Br2Hg, two-dimensional crystal
functional: r2SCAN
remark: doubtful
directional harmonic mean hole mass ⟨1/mh*⟩⁻¹: 1.135 m_0

Cs2Ge3O9Ti (#176)
functional: PBE
CBM effective mass: 0.90 m_0

SeTeW (#164)
functional: rVV10
Voigt–Reuss–Hill shear modulus: 30.78 GPa
aggregate Young's modulus Y (VRH): 75.35 GPa
elastic tensor component C11: 146.4 GPa
elastic tensor component C12: 29.76 GPa
elastic tensor component C13: 13.97 GPa

Ag5NiSn2 (#25)
functional: LDA
enthalpy of formation: 0.00 eV/atom

AgAu2Ni (#216), at the lattice parameters of Cu2NiAg
functional: PBE
DOS near EF (about ±0.2 eV): 0.385 states/eV per atom
⟨vF⟩: 7.402 10⁵ m/s
largest local magnetic moment (spin contribution): 0.000 μB

Bi2O8PV (#82)
functional: PBE
directional harmonic mean hole mass ⟨1/mh*⟩⁻¹: 1.114 m_0

ordered Ga0.75Al0.25P0.5As0.5 (#38), uniaxially strained by +2.4% along [010], zero transverse strain
functional: PBE
strain energy per atom: 4.875 meV per atom
uniaxial normal stress (compression negative): 3.100 GPa

WMoSe4, sheet
functional: WC
ionization potential: 5.26 eV

La2AgGe3Si3 (Amm2)
functional: revPBE
enthalpy of formation: -0.29 eV/atom

GeO3Sn (#38)
functional: SevenNet-l3i5 (machine-learned potential)
frequency of the lowest Γ-point optical mode (negative values denote imaginary frequencies): -225.5 cm⁻¹

Ag3Sn2Zn3 (#25)
functional: r2SCAN
remark: doubtful: it includes the strain energy of another functional's geometry
enthalpy of formation: 0.12 eV/atom

Cu4In3Sn (#25), uniaxial strain ε = -1.2% along [001]
functional: PBE
average volume per atom: 18.2 Å3/atom

AgO3P (#227)
functional: HSE06
calculated Eg (direct): 2.195 eV

Ag2O2Pb (#141)
functional: PBEsol
average volume per atom: 16.5 Å3/atom
experiment: Ag2O2Pb (C2/c): volume 17.30 Å³/atom (diffraction)

Ag3Cu2NiSn2 (#38), -2.25% isotropic strain within the (010) plane
functional: RPBE
DOS near EF (about ±0.2 eV): 0.400 states/eV per atom

Zr3GeO8 (Amm2)
functional: rigid-ion Morse (force field)
average volume per atom: 10.8 Å3/atom
experiment: Zr3GeO8 (I-42m): volume 10.91 Å³/atom (diffraction)